Simulation summary

Crystal & Space group & Case & Theory & Calculated lowest direct bandgap [eV] & measured \\
\hline
ilmenite-type ZnSnO3 & R-3 & +1.5% biaxial strain in the (0001) plane & DD-r2SCANH & 4.253 & unstrained ZnSnO3 (R-3): band gap = 3.7 eV (powder, optical absorption) \\